Computed values

formula, symmetry, case, functional, remark, result, experiment
Sr2NiWO6, I4/m, "+2% uniaxial strain along [001], other dimensions held", vdW-DF-cx, -, hole effective mass mh* harmonically averaged over directions 0.781 m_e; maximum site-projected spin moment 1.567 μB, "Sr2NiWO6 (I4/m): ordered moment = 1.9 μB (for Ni, give or take 0.2, at 1.5 K, by neutron diffraction, on a powder)"
Ag6SO6, R-3, -, PBEsol, -, mean atomic volume 12.9 Å³/atom, -
KAsH4, C2, -, PBEsol, -, crystallographic density Dx 2.264 g/cm^3; mean nearest-neighbour distance 1.838 Å; lattice parameter a 6.922 Å; b-axis lattice constant 4.549 Å; cell length c 5.501 Å; β (conventional cell) 91.09 °, -
CrPt4CoP, P4/mmm, -, BEEF-vdW, -, DOS within ~0.2 eV of EF 1.038 states/eV per atom; spin polarization near EF 44.94 %; maximum site-projected spin moment 2.759 μB, -
Te, P41, -, r2SCAN+D3(BJ), -, mean atomic volume 34.9 Å³/atom, Te (P3121): volume = 33.94 Å³/atom (diffraction)
Na2ScCrO4, P2/m, -, PBEsol+SOC, -, maximum site-projected spin moment 2.777 μB; magnitude of the largest atomic orbital magnetic moment 0.031 μB, -
WZnGa2, I-4m2, -, HSE06, -, theoretical bandgap 0.00 eV, -
WInO4, Cmmm, -1% strain applied along the [010] axis, PBEsol, -, DOS within ~0.2 eV of EF 0.213 states/eV per atom; strain energy per atom 1.112 meV per atom; stress along the uniaxial loading direction (positive for tension) -2.715 GPa, -
SrLa2SnO6, R-3, using the CaLa2SnO6 cell parameters, HSE06, -, theoretical lowest direct band-gap energy E_dir 6.444 eV; hole effective mass mh* harmonically averaged over directions 1.024 m_e, -
Na4IrS4, C2/m, -, r²SCAN, not the ground state, ΔEf -0.83 eV per atom, -
Fe4PtNi3, C2/m, -, v2-sregTM, -, magnetic moment per atom 1.64 μ_B/atom, -
pyrite-type palladium disulfide, -, pressurized to 4 GPa, SCAN, -, DOS within ~0.4 eV of EF 0.539 states/eV per atom, -
manganese selenogallate (MnGa2Se4), I-4, parallel spins, PBEsol, -, lattice parameter a 5.592 Å; cell length c 10.81 Å; crystallographic density Dx 5.013 g/cm^3; mean nearest-neighbour distance 2.433 Å, "MnGa2Se4 (defect chalcopyrite, I-4): a = 5.677, c = 10.761 Å"
NiAs-type scandium monotelluride, -, -, r²SCAN, doubtful, average electron speed at the Fermi level 2.987 10⁵ m/s, -
Ni7Pd2, P-62m, -, EAM (force field), -, mean atomic volume 12.2 Å³/atom, -
Sr2LuInTe4, P2/m, P2/m order with 46% unlike pairs, PBE0, -, theoretical bandgap 0.99 eV, -
PtRh4, I4/m, -, r²SCAN, -, bulk modulus K 281 GPa, -
caesium hexafluoromanganate(IV) (Cs2MnF6), P-3m1, under biaxial strain of +1% in the (0001) plane, HSE06, -, magnetic moment per atom 0.33 μ_B/atom, -
copper niobium sulfide (Cu3NbS4), I-42m, -, r²SCAN, -, bulk modulus K 85 GPa, -
Pb2SSe, -, "two-dimensional structure, in-plane εxx = εyy = +0.8%", CHGNet 0.3.0 (machine-learned potential), -, strain energy per atom 0.535 meV per atom; mean in-plane 2D stress (positive = tensile) 0.226 N/m, -
Zr2Ti2C3, C2/m, -, r²SCAN, -, DOS within ~0.2 eV of EF 0.387 states/eV per atom, -
LaAu2Zn2, I4/mmm, -, PBEsol, -, DOS within ~0.2 eV of EF 0.564 states/eV per atom, -
CsEuTe2, P63/mmc, +1.2% uniaxial strain along [0001], PET-OMat-S (machine-learned potential), -, mean atomic volume 43.2 Å³/atom, -
Rh2CoSn, I4/mmm, -, LDA, -, mean atomic volume 13.9 Å³/atom, -
Tl3WO3F3, R3, -, AM05, -, effective mass of electrons 0.80 m_e, -
CaHgSn, P63/mmc, -, PBEsol, -, ΔEf -0.54 eV per atom, -
titanium(IV) selenide (TiSe2), -, two-dimensional structure, LDA, -, DOS within ~0.2 eV of EF 0.340 states/eV per atom, -
Hf2Zn3Al3, Pmmm, -, PET-MAD-S 1.6 (machine-learned potential), -, lowest ω_opt(Γ) (< 0 if imaginary) 104.9 cm⁻¹, -
Hg5STe4, Imm2, under biaxial strain of +1% in the (010) plane, Stillinger-Weber (force field), -, strain energy per atom 1.189 meV per atom; mean biaxial stress (tension positive) 0.605 GPa, -
Mg2Al2Se5, P-3m1, -, HSE06+D3, -, theoretical bandgap 2.19 eV, -
InAl7As7P, Cm, pressurized to 2 GPa, PBEsol, -, theoretical bandgap 1.18 eV, -
TiGeO4, I-4, -0.75% biaxial strain in the (001) plane, DD-RSH-CAM, -, theoretical lowest direct band-gap energy E_dir 9.433 eV, -